G₀W₀@r2SCAN (with r2SCAN's spin-orbit coupling added) gives Ga3 Sb1 Se3 (space group R3m, no. 160) a smallest direct bandgap in single-shot GW (G₀W₀) with spin–orbit effects of 1.15 eV and a calculated difference between the direct and fundamental band gaps (G0W0+SOC) of 0.19 eV. vdW-DF-cx predicts that Ge1 Sb1 Te3 (space group R3m, no. 160) has a ρ<sub>calc</sub> of 6.59 g/cm^3, a decomposition energy ΔE<sub>d</sub> (compound minus competing phases) of 23 meV/atom and a density of states at the Fermi energy of 0.57 per eV per atom. r2SCAN+rVV10 predicts that Pd5 Te4 (space group P2, no. 3) has a magnetic moment of 0.00 Bohr magnetons per atom. hybrid DFT (HSE06) predicts that Na1 Sb1 Sr1 (space group P6<sub>3</sub>/mmc, no. 194) has a calculated minimum vertical gap between the valence and conduction bands of 1.20 eV. r2SCAN+rVV10 gives Co1 Fe1 Se3 (space group C2/m, no. 12) a cell volume per atom of 17.6 Å^3/atom. r2SCAN+rVV10 gives La2Mg2Te5 (space group R-3m) a cell volume per atom of 36.7 Å^3/atom. DFT (r2SCAN) gives Au1 Ga1 Mn2 (space group Fm-3m, no. 225) a calculated VBM–CBM gap of 0.00 eV. r2SCAN+rVV10 predicts that Cu1 S4 Sb1 Ti1 (space group P4<sub>1</sub>22, no. 91) has a ΔE<sub>f</sub> of -0.84 eV/atom. LDA, by a search for non-collinear orders predicts that MnOs2B2 (space group P-3m1) has a total magnetic moment allowing for noncollinear order of 0.00 μB per formula unit. DFT (r2SCAN) gives zircon-type HoVO<sub>4</sub> a cell volume per atom of 13.1 Å^3/atom. Measurements on it find a volume of 12.98 Å³/atom (diffraction). DFT (r2SCAN) gives N6 Nb1 W1 Zr4 (space group Pm, no. 6) a ρ<sub>calc</sub> of 8.80 g/cm^3, an energy of cohesion of 6.99 eV/atom and a density of states at the Fermi energy of 0.32 per eV per atom. r2SCAN+U predicts that Co1 H1 O2 (space group R3m, no. 160) (without spin polarization) has a ρ<sub>calc</sub> of 4.96 g/cm^3. When Co1 H1 O2 (R-3m) is measured, the density is 4.6 g/cm³. DFT (r2SCAN) predicts that Mg2 Mn1 Ni3 (space group R-3m, no. 166) has a bulk modulus of 115 GPa. DFT (r2SCAN) predicts that Al1 C2 Mn3 (space group P6<sub>3</sub>/mmc, no. 194) has a bulk modulus of 178 GPa. DFT (r2SCAN) gives C2 Ta1 V2 (space group C2, no. 5) a ΔE<sub>f</sub> of -0.63 eV/atom. r2SCAN+DMFT at 600 K with a fixed double counting gives NbMnSi (space group Pnma) (double counting: fixed, bands: r2scan, kelvin: 600) a smaller of the magnetic-ion shares of the valence and conduction band edge states in DMFT, taken as 0 when no gap exists or a wide band sets it of 0.00 %. r2SCAN+rVV10 gives Al1 F2 N1 Se1 Si1 (space group Pm, no. 6) a ΔE<sub>f</sub> of -2.22 eV/atom. DFT (r2SCAN) predicts that Co1 Fe8 Rh6 Ru1 (space group Pm-3m, no. 221) has a bulk modulus of 213 GPa. hybrid DFT (HSE06) predicts that La2 Mn1 O6 Sr1 (space group P2<sub>1</sub>/m, no. 11) has a cell volume per atom of 13.5 Å^3/atom. DFT (r2SCAN) predicts that Be1 Mg1 O2 (space group R-3m, no. 166) has a magnetic moment of 0.00 Bohr magnetons per atom. DFT (r2SCAN) predicts that TaMoCrC (space group P4/nmm) has a maximum on-site magnetic moment of 1.51 μ_B, a saturation magnetisation μ_0M_s of 0.00 T, an absolute value of the spin polarization at E<sub>F</sub> of 0.00 % and an energetic preference for ferromagnetism over the lowest-lying alternative ordering of -76 meV per magnetic atom. r2SCAN+DMFT at 600 K with a fixed double counting gives Cu1 Ni4 Pd4 (space group I4/mmm, no. 139) a smaller of the magnetic-ion shares of the valence and conduction band edge states in DMFT, taken as 0 when no gap exists or a wide band sets it of 0.00 %. DFT (r2SCAN) gives Co1 Fe2 Ni2 Pt1(103) surface (space group P4/mmm, no. 123) a γ<sub>surf</sub> of 2.01 J/m^2. r2SCAN+rVV10 predicts that Bi8 Rh7 Ti9 (space group F-43m, no. 216) has a calculated VBM–CBM gap of 0.36 eV.